Task: estimate the EAM (force field) result for tetragonal CoCu<sub>2</sub>Ni (#99).
Answer: V/N 11.4 Å^3/atom

Task: estimate the PET-OMat-S (machine-learned potential) result for orthorhombic NbSi<sub>4</sub>Ti (#51) (under biaxial strain of -3% in the (001) plane).
Answer: V/N 14.3 Å^3/atom

Task: estimate the DFT (r2SCAN) result for La2FeTiS6 (Fm-3m) (at 4.5 GPa).
Answer: V/N 18.8 Å^3/atom

Task: estimate the DFT-PBE result for rhombohedral CdHgS<sub>2</sub> (#160).
Answer: V/N 26.6 Å^3/atom

Task: estimate the rev-vdW-DF2 result for FeSe (Cmme) (+1.5% biaxial strain in the (001) plane).
Answer: V/N 18.6 Å^3/atom
Experiment gives unstrained FeSe (P4/nmm) a volume of 19.66 Å³/atom (295 K, diffraction).

Q: What does DFT (LDA) give for tetragonal IrMnTi<sub>2</sub> (#123)?
A: The V/N is 13.2 Å^3/atom.

Q: What does PET-MAD-S 1.6+D3(BJ) (machine-learned potential) give for rhombohedral As<sub>2</sub>Ga<sub>5</sub>P<sub>3</sub> (#160)?
A: The V/N is 20.9 Å^3/atom.

Q: What does DFT-PBE give for tetragonal Co<sub>2</sub>DyGeSn (#107)?
A: The V/N is 17.9 Å^3/atom.

Q: What does MACE-MPA-0 (machine-learned potential) give for tetragonal CaGaNbO<sub>6</sub>Sr (#82)?
A: The V/N is 12.4 Å^3/atom.

Q: What does DFT-PBEsol give for hexagonal mercuric sulfide (HgS) (#186) (initialized in form 1 of P63mc)?
A: The V/N is 25.5 Å^3/atom.
Measurements on HgS (F-43m) find a volume of 25.05 Å³/atom (diffraction).

Task: estimate the DFT-PBE result for monoclinic tungsten mononitride (WN) (#12).
Answer: V/N 11.9 Å^3/atom
Measurements on WN (P-6m2) find a volume of 10.23 Å³/atom (diffraction).

Task: estimate the PET-MAD-S 1.6 (machine-learned potential) result for Li3BiO4 (Pmn21).
Answer: V/N 11.9 Å^3/atom

Q: What does PET-OMat-S (machine-learned potential) give for natisite-type lithium titanium silicate?
A: The V/N is 10.4 Å^3/atom.

Q: What does SevenNet-l3i5 (machine-learned potential) give for CaPbTi2O6 (Pmm2)?
A: The V/N is 13.6 Å^3/atom.

Q: What does DFT-PBE give for FeZn5Te6 (P3m1)?
A: The V/N is 29.3 Å^3/atom.

Q: What does PET-OMat-S (machine-learned potential) give for SnBi2Te4 (I-4m2)?
A: The V/N is 36.1 Å^3/atom.